DFT results

formula, space group, case, functional, remark, result, lab value
FeSb, P63/mmc, no spin, PBE, -, cell volume per atom 17.1 Å3/atom, -
CdGeSb2Se5, "P3m1, trigonal", (0001)-plane biaxial strain: +1%, rev-vdW-DF2, -, elastic strain energy 1.328 meV/atom; average in-plane stress (tensile positive) 0.899 GPa, -
MgCu2, Fd-3m, -, EAM (force field), -, frequency of the lowest Γ-point optical mode (negative values denote imaginary frequencies) 81.48 cm^-1, -
VTiSi2, "Pmm2, orthorhombic", -, LDA, -, N(E) within ~0.2 eV of E_F 0.566 states/eV per atom; average v_F 4.550 10⁵ m/s, -
tetragonal BTO, "P4mm, tetragonal", (100)-plane biaxial strain: -0.5%, MACE-MPA-0 (machine-learned potential), -, cell volume per atom 13.4 Å3/atom, unstrained BaTiO3 (P4mm): volume 12.86 Å³/atom (diffraction)
TlWNa2F6, "Fm-3m, cubic", -, PET-MAD-S 1.6 (machine-learned potential), -, cell volume per atom 19.6 Å3/atom, -
TaHfN, P31m, -, SCAN, doubtful: it includes the strain energy of another functional's geometry, heat of formation -1.21 eV/atom, -
HfTi2CN2, "Immm, orthorhombic", (100)-plane biaxial strain: -2.4%, PBEsol, -, cell volume per atom 9.9 Å3/atom, -